When L12 InPt₃ is calculated with LAK, the volume per atom is 17.0 Å^3/atom. Experimentally, InPt3 (Pm-3m) has a volume of 15.86 Å³/atom (diffraction).

We ran PET-MAD-S 1.6 (machine-learned potential) on antifluorite K₂S (at 3 GPa) and found that its average lattice thermal conductivity at 300 K is 7.606 W m⁻¹ K⁻¹ and its directionally averaged lattice thermal conductivity at 300 K without isotope scattering is 7.668 W m⁻¹ K⁻¹.

When Be₂SSe (No. 115) (3:3 superlattice) is calculated with HSE06@PBE, the calculated energy gap is 3.44 eV.

When C₂GeSi (No. 115) ((100)-plane biaxial strain: -2%) is calculated with DFT-PBEsol, the compression modulus is 232 GPa.

When AgBr₄Rb₃ (No. 221) is calculated with DFT-PBEsol, the compression modulus is 18 GPa.

We ran DFT-PBEsol on φ-AgIn₂ (No. 140) ((001)-plane biaxial strain: +1%) and found that its unit cell dimension a is 6.895 Å, its unit-cell parameter c is 5.556 Å, its density is 8.486 g/cm3, its mean nearest-neighbour distance is 2.897 Å, its minimum distance from Ag to its nearest neighbors is 2.778 Å and its longest Ag–neighbour distance in the first coordination sphere is 2.957 Å. Measurements on unstrained AgIn2 (CuAl2 type, I4/mcm) find a = 6.883, c = 5.615 Å.

When Pd (Fm-3m) is calculated with DFT-PBEsol, the volume per atom is 14.6 Å^3/atom. In the lab, it shows a volume of 14.75 Å³/atom (diffraction).

When wurtzite AlN (P63mc) (-1.5% biaxial strain in the (0001) plane) is calculated with PW91, the harmonic average of the effective mass of holes over crystal directions is 0.776 mₑ.